We ran r²SCAN on CaV2O6 (space group C2/m) and found that its volume per atom is 14.2 Å³/atom.
We ran r²SCAN on Al3GaAs4 (space group P3m1) and found that its volume per atom is 22.9 Å³/atom.
We ran HSE06+D3 on hexagonal OsB2 and found that its volume per atom is 8.7 Å³/atom. When OsB2 (Pmmn) is measured, the volume is 9.18 Å³/atom (diffraction).
When BaSb2 (space group P2_1/m) is calculated with r2SCAN+rVV10, the volume per atom is 35.4 Å³/atom.
When MoDy2O6 (space group C2/c) is calculated with r2SCAN+U, the volume per atom is 12.7 Å³/atom. In the lab, MoDy2O6 (C2/c) shows a volume of 12.88 Å³/atom (diffraction).
When Ag2HgSnS4 (space group Pmn21) is calculated with HSE06+D3, the volume per atom is 23.8 Å³/atom.
When PdZnO3 (space group P-31c) is calculated with r2SCAN+rVV10, the volume per atom is 10.5 Å³/atom.
We ran r2SCANh on GaLa2N3 (space group C2/c) and found that its volume per atom is 15.5 Å³/atom.
We ran r²SCAN on Al2ZnMgSb2Te2 (space group Pmn2_1) and found that its volume per atom is 30.2 Å³/atom.
When Y4C3 (space group I-43d) is calculated with r²SCAN, the volume per atom is 17.5 Å³/atom.
We ran r²SCAN on GaBiO3 (space group R3c) and found that its volume per atom is 12.1 Å³/atom.
When TaTiB2 (space group Pmmm) is calculated with r²SCAN, the volume per atom is 11.0 Å³/atom.